Within PBE0, β-digallium triselenide is found to have a volume of 25.4 Å³/atom. In experiments on Ga2Se3 (Cc), the volume is 24.56 Å³/atom (diffraction).
CaCu5-type LaNi5 (space group P6/mmm) was studied in vdW-DF-cx, where its volume equals 13.8 Å³/atom. When it is measured, the volume is 14.42 Å³/atom (diffraction).
Within rVV10, alpha-FeP4 (space group P21/c) is found to have a volume of 15.0 Å³/atom. As measured, FeP4 (C2221) has a volume of 14.13 Å³/atom (diffraction).
FeOCl (space group Pmmn) was studied in rVV10, where its volume equals 16.2 Å³/atom. When it is measured, the volume is 16.47 Å³/atom (diffraction).
alpha-ditantalum carbide was studied in vdW-DF2, where its volume equals 14.6 Å³/atom. Experimentally, it has a volume of 13.77 Å³/atom (293 K, diffraction).
Within optB86b-vdW, zincblende zinc(II) sulfide is found to have a volume of 19.7 Å³/atom. As measured, ZnS (F-43m) has a volume of 20.51 Å³/atom (diffraction).
Within rVV10, cubic Heusler GaMnNi2 is found to have a volume of 12.3 Å³/atom.
Within rVV10, C15 Cr2Zr is found to have a volume of 15.3 Å³/atom. In experiments on it, the volume is 15.65 Å³/atom (diffraction).
hexagonal iron monogermanide (space group P6/mmm, No. 191) was studied in rev-vdW-DF2, where its volume equals 14.2 Å³/atom. As measured, FeGe (P213) has a volume of 12.89 Å³/atom (diffraction).
K3SmGa3B12S12I (space group P6322) was studied in HSE06, where its volume equals 21.2 Å³/atom. Measurements on it find a volume of 21.05 Å³/atom (293 K, diffraction).
LiGdF4 (space group I41/a) was studied in RPBE, where its volume equals 13.5 Å³/atom.
Within r2SCAN+rVV10, L12 trinickel aluminide is found to have a volume of 10.9 Å³/atom.
LaNiC2 (lanthanum nickel dicarbide) (space group Amm2, No. 38) was studied in rVV10, where its volume equals 14.3 Å³/atom.
Within PBE+D3, TmZn (space group Pm-3m) is found to have a volume of 20.9 Å³/atom. When it is measured, the volume is 21.70 Å³/atom (diffraction).
SbAs (antimony arsenide) (space group R3m, No. 160) was studied in r2SCAN-L, where its volume equals 27.9 Å³/atom. In experiments on SbAs (R-3m), the volume is 25.35 Å³/atom (diffraction).
Within LAK, tetragonal TlInSe2 (space group I4/mcm) is found to have a volume of 31.2 Å³/atom. When TlInSe2 (I4/mcm) is measured, the volume is 27.90 Å³/atom (diffraction).
orthorhombic barium dihydride was studied in r2SCAN+D4, where its volume equals 18.2 Å³/atom. In experiments on it, the volume is 18.54 Å³/atom (diffraction).
Within PBE, rhombohedral caesium germanium chloride (space group R3m, No. 160) is found to have a volume of 33.9 Å³/atom.
Within PBE0, IrGe (space group Pnma, No. 62) is found to have a volume of 15.4 Å³/atom. Experiment gives IrGe (Pnma) a volume of 15.37 Å³/atom (diffraction).
cubic Laves phase lanthanum dialuminide was studied in MS2, where its volume equals 22.0 Å³/atom.
srebrodolskite (dicalcium ferrite) was studied in PBE+D3, where its volume equals 12.3 Å³/atom. Experiment gives Ca2Fe2O5 (Pnma) a volume of 12.40 Å³/atom (diffraction).
Au2Zr (space group I4/mmm, No. 139) was studied in PBE0, where its volume equals 18.7 Å³/atom.
Within MS2, gamma-CuI (space group F-43m) is found to have a volume of 26.6 Å³/atom. In the lab, it shows a volume of 27.74 Å³/atom (diffraction).
Within HSEsol, CaGa2O4 (monocalcium gallate) (space group Pna2_1, No. 33) is found to have a volume of 12.8 Å³/atom. Measurements on it find a volume of 12.69 Å³/atom (diffraction).
HgSO4 (mercury(II) sulfate) (space group Pmn2_1, No. 31) was studied in PET-OMat (a learned potential that was trained on PBE), at its own relaxed structure and not DFT's, where its volume equals 13.7 Å³/atom. In experiments on it, the volume is 12.65 Å³/atom (diffraction).
CrOCl (chromium(III) oxide chloride) (space group Pmmn, No. 59) was studied in B3LYP (remark: it relaxed far from the starting structure), where its volume equals 24.5 Å³/atom.
MnPb2O4 (space group P-42_1c, No. 114) was studied in r2SCAN+rVV10, where its volume equals 14.8 Å³/atom. Measurements on MnPb2O4 (P-421c) find a volume of 14.98 Å³/atom (diffraction).
Within optB88-vdW, In3La (space group Pm-3m, No. 221) is found to have a volume of 27.4 Å³/atom.
L21 SnTiNi2 was studied in optB86b-vdW, where its volume equals 14.0 Å³/atom. As measured, SnTiNi2 (Fm-3m) has a volume of 14.11 Å³/atom (diffraction).
Within revPBE, CuSiO3·H2O (space group R-3) is found to have a volume of 10.6 Å³/atom. Experiment gives it a volume of 9.34 Å³/atom (diffraction).
omeiite (OsAs2) was studied in RPBE, where its volume equals 17.7 Å³/atom. In experiments on it, the volume is 16.82 Å³/atom (diffraction).
Within HSE06, cubic gallium(III) arsenide is found to have a volume of 22.9 Å³/atom. When it is measured, the volume is 22.59 Å³/atom (diffraction).